Calculated properties

At the HSE level, intermetallic ZrAgZn in #189 (+2.4% shear deformation between [0001] and [1-100]) shows a computed E_g of 0.00 eV.
According to HSE, intermetallic Hf₂V₃Rh in #166 (ε_biax = +0.5% in the (0001) plane) has a computed E_g of 0.00 eV.
According to LDA, magnesium zirconium carbide (MgZr₃C) in #221 has a computed E_g of 0.00 eV.
According to HSE, Sr₁₀N₄SeS₃ in #1 has a computed E_g of 1.62 eV.
According to HSE06+D3, BS in #42 has a computed E_g of 3.06 eV. As measured, BS (rhombohedral layered r-BS, R-3m) has a band gap of 3.1 eV (powder, 300 K, UV-visible absorption spectroscopy).
According to DSH, Cl in #64 (uniaxially strained by +1.5% along [100]) (remark: doubtful: the step to a band edge, which was taken from another method's bands, may not hold here) has a computed E_g of 6.57 eV.
According to GGA-PBEsol, Zn₂SiSe₄ in #122 has a computed E_g of 1.31 eV.
At the MS-PBEl level, intermetallic V₅W₂ in #166 shows a computed E_g of 0.00 eV.
At the GGA-PBEsol level, intermetallic SrMgAg₂In₂ in #164 (ε_biax = +1% in the (0001) plane, all other strains zero) shows a computed E_g of 0.00 eV.
At the r²SCAN level, intermetallic Hf₂Zn₃Al₃ in #47 shows a computed E_g of 0.00 eV.
At the HSE06+D3 level, C3H3BrO2 in Cmc21 (at 4 GPa) shows a computed E_g of 3.89 eV.
At the GGA-PBEsol level, MgZnO2 in Pmmn shows a computed E_g of 2.32 eV. Experiment gives Mg0.5Zn0.5O (alloy) a band gap of 4.5 eV (film).
According to HSE, α-YC₂ (+1.8% shear deformation between [100] and [001]) has a computed E_g of 0.00 eV. Experiment gives unstrained YC2 (CaC2 type (C11a), body-centred tetragonal, I4/mmm) a band gap of 0 eV (a metal, no gap).
According to HSE, GaAlSSe₂ in #1 has a computed E_g of 2.98 eV.
At the HSE06+D3(BJ) level, C₈H₇BrO₂Ru in #2 (pressure: 2 GPa) shows a computed E_g of 3.80 eV.
According to HSE12, ordered CrS₁.₅Se₀.₅ in #156 (ε_biax = +1% in the (0001) plane, all other strains zero) has a computed E_g of 0.64 eV.